Calculated properties

Compound & Symmetry & System & Theory & Result & experimental value \\
\hline
L12 AlCu3 & Pm-3m & - & PET-OMAD-S (machine-learned potential) & modulus of rigidity (Hill average) 51.25 GPa; Young's modulus (Voigt–Reuss–Hill average) 136.7 GPa; ω$_{max}$(Γ) of the simulation cell 288.7 1/cm; enthalpy of mixing ΔH$_{mix}$ with respect to pure Fm$\bar{3}$m copper and Fm$\bar{3}$m aluminum -188.8 meV atom⁻¹; Poisson's ratio (Hill) 0.333; longitudinal sound velocity v$_{l}$ (polycrystalline) 5.207 km/s & AlCu3 (bcc, Im-3m): Young's modulus 81.4 GPa (polycrystal, 873 K) \\
Cu$_{2}$InScO$_{4}$ & R$\bar{3}$m, No. 166 & - & GGA-PBEsol & modulus of rigidity (Hill average) 41.54 GPa; Young's modulus (Voigt–Reuss–Hill average) 113.5 GPa; elastic constant C$_{11}$ 196.4 GPa; elastic constant C$_{12}$ 75.17 GPa; elastic constant C$_{13}$ 109.4 GPa & - \\
TaW$_{2}$ & I4/mmm, No. 139 & - & PET-OMAD-S (machine-learned potential) & modulus of rigidity (Hill average) 94.72 GPa; Young's modulus (Voigt–Reuss–Hill average) 252.4 GPa; elastic constant C$_{11}$ 379.3 GPa; elastic constant C$_{12}$ 192.2 GPa; elastic constant C$_{13}$ 189.0 GPa; elastic constant C$_{33}$ 358.2 GPa & - \\
ordered Sc$_{0.5}$In$_{0.5}$N & R$\bar{3}$m, No. 166 & +3.6% shear strain between [0001] and [1-100] & GGA-PBEsol & modulus of rigidity (Hill average) 110.0 GPa; Young's modulus (Voigt–Reuss–Hill average) 277.9 GPa; elastic strain energy 4.050 meV atom⁻¹; τ$_{shear}$ 3.041 GPa; Poisson's ratio (Hill) 0.263 & - \\
AlSb & F$\bar{4}$3m, No. 216 & - & GGA-PBEsol & modulus of rigidity (Hill average) 29.19 GPa; Young's modulus (Voigt–Reuss–Hill average) 74.20 GPa; elastic constant C$_{11}$ 80.94 GPa; elastic constant C$_{12}$ 40.56 GPa; elastic constant C$_{44}$ 37.36 GPa & shear modulus 31.9 GPa, Young's modulus 83 GPa (polycrystal, 298 K), C11 87.69 GPa (zinc blende, 300 K), C12 44.3 GPa (cubic ZnS structure), C44 41.3 GPa (ZnS type, single crystal, adiabatic) \\
ZrAg$_{2}$Zn & Fm$\bar{3}$m, No. 225 & - & PET-OMAD-S (machine-learned potential) & modulus of rigidity (Hill average) 21.33 GPa; Young's modulus (Voigt–Reuss–Hill average) 60.28 GPa; elastic constant C$_{11}$ 124.9 GPa; elastic constant C$_{12}$ 111.3 GPa; elastic constant C$_{44}$ 43.56 GPa; Poisson's ratio (Hill) 0.413 & - \\
rock salt RbF & Fm$\bar{3}$m, No. 225 & at 3 GPa & GGA-PBEsol & modulus of rigidity (Hill average) 16.33 GPa; Young's modulus (Voigt–Reuss–Hill average) 43.58 GPa; elastic constant C$_{11}$ 93.58 GPa; elastic constant C$_{12}$ 18.93 GPa; elastic constant C$_{44}$ 8.68 GPa & RbF (Fm-3m) at ambient pressure: shear modulus 12.7 GPa (single crystal, Voigt-Reuss-Hill average of single-crystal constants), C12 14 GPa (295 K); RbF (NaCl structure, Fm-3m) at ambient pressure: Young's modulus 33.35 GPa (polycrystal, 298 K, Voigt-Reuss-Hill average of single-crystal constants, from single-crystal elastic constants); RbF (rock salt, Fm-3m) at ambient pressure: C11 57 GPa (single crystal), C44 9.1 GPa (single crystal) \\
NaAuTe & P6$_{3}$/mmc, No. 194 & - & GGA-PBEsol & modulus of rigidity (Hill average) 13.60 GPa; Young's modulus (Voigt–Reuss–Hill average) 36.27 GPa; elastic constant C$_{11}$ 111.8 GPa; elastic constant C$_{12}$ 71.18 GPa; elastic constant C$_{13}$ 12.57 GPa; elastic constant C$_{33}$ 25.26 GPa & - \\
HfMoN$_{2}$ & P$\bar{6}$m2, No. 187 & - & PET-OMAD-S (machine-learned potential) & modulus of rigidity (Hill average) 125.2 GPa; Young's modulus (Voigt–Reuss–Hill average) 327.5 GPa; elastic constant C$_{11}$ 439.1 GPa; elastic constant C$_{12}$ 194.9 GPa; elastic constant C$_{13}$ 209.4 GPa; elastic constant C$_{33}$ 459.1 GPa & - \\
L12 Pt$_{3}$Sn & - & - & PET-OMAD-S (machine-learned potential) & modulus of rigidity (Hill average) 61.08 GPa; Young's modulus (Voigt–Reuss–Hill average) 166.7 GPa; elastic constant C$_{11}$ 269.4 GPa; elastic constant C$_{12}$ 173.2 GPa; elastic constant C$_{44}$ 71.64 GPa; Poisson's ratio (Hill) 0.365 & - \\
CsCl-type ScAg & - & - & PET-MAD-S 1.6 (machine-learned potential) & modulus of rigidity (Hill average) 35.87 GPa; Young's modulus (Voigt–Reuss–Hill average) 93.26 GPa; elastic constant C$_{11}$ 107.8 GPa; elastic constant C$_{12}$ 62.75 GPa; elastic constant C$_{44}$ 49.00 GPa; Poisson's ratio (Hill) 0.300 & - \\
altaite (PbTe) & - & - & GGA-PBEsol & modulus of rigidity (Hill average) 27.29 GPa; Young's modulus (Voigt–Reuss–Hill average) 68.08 GPa; elastic constant C$_{11}$ 126.2 GPa; elastic constant C$_{12}$ 4.31 GPa; elastic constant C$_{44}$ 14.86 GPa & shear modulus 22 GPa (cubic, polycrystal, 293 K, isotropic average from single-crystal data), Young's modulus 56 GPa (cubic, polycrystal, 293 K), C11 105.3 GPa (altaite, 298 K), C12 8 GPa (cubic), C44 13.4 GPa (NaCl structure, single crystal, 298 K, ultrasonic) \\
Nb & Im$\bar{3}$m, No. 229 & at 6 GPa & PET-OMAD-S (machine-learned potential) & modulus of rigidity (Hill average) 25.32 GPa; Young's modulus (Voigt–Reuss–Hill average) 72.35 GPa; elastic constant C$_{11}$ 222.9 GPa; elastic constant C$_{12}$ 141.1 GPa; elastic constant C$_{44}$ 18.19 GPa; Poisson's ratio (Hill) 0.428 & Nb (Im-3m) at ambient pressure: shear modulus 38 GPa (annealed), C12 135 GPa (single crystal, 300 K), C44 28.4 GPa (single crystal, 298 K); Nb (bcc, Im-3m) at ambient pressure: Young's modulus 105 GPa (298 K), C11 246.5 GPa (single crystal, 300 K, adiabatic), Poisson's ratio 0.397 (298 K) \\
cubic SnTe & - & - & GGA-PBEsol & modulus of rigidity (Hill average) 30.54 GPa; Young's modulus (Voigt–Reuss–Hill average) 75.58 GPa; elastic constant C$_{11}$ 137.4 GPa; elastic constant C$_{12}$ 3.20 GPa; elastic constant C$_{44}$ 16.90 GPa; Poisson's ratio (Hill) 0.237 & shear modulus 20.8 GPa (isotropic average of measured elastic constants), Young's modulus 51.2 GPa (ultrasonic pulse echo), C11 109.3 GPa (298 K), C12 2.1 GPa (cubic, 293 K), C44 9.7 GPa (rock salt, 293 K), Poisson's ratio 0.3 (ultrasonic pulse echo) \\
Li$_{2}$PtAl & F$\bar{4}$3m, No. 216 & - & PET-OMAD-S (machine-learned potential) & modulus of rigidity (Hill average) 37.82 GPa; Young's modulus (Voigt–Reuss–Hill average) 99.04 GPa; elastic constant C$_{11}$ 111.9 GPa; elastic constant C$_{12}$ 73.92 GPa; elastic constant C$_{44}$ 59.78 GPa; Poisson's ratio (Hill) 0.309 & - \\
rock salt NaI & - & - & PET-OMAD-S (machine-learned potential) & modulus of rigidity (Hill average) 8.70 GPa; Young's modulus (Voigt–Reuss–Hill average) 21.97 GPa; elastic constant C$_{11}$ 33.77 GPa; elastic constant C$_{12}$ 6.21 GPa; elastic constant C$_{44}$ 6.34 GPa; ω$_{max}$(Γ) of the simulation cell 120.2 1/cm & shear modulus 8.5 GPa (cubic, polycrystal, 293 K), Young's modulus 21.85 GPa (NaCl structure, polycrystal, 298 K, Voigt-Reuss-Hill average of single-crystal constants, from single-crystal elastic constants), C11 30.2 GPa (rocksalt), C12 9 GPa (cubic, single crystal, 298 K), C44 7.34 GPa (rocksalt) \\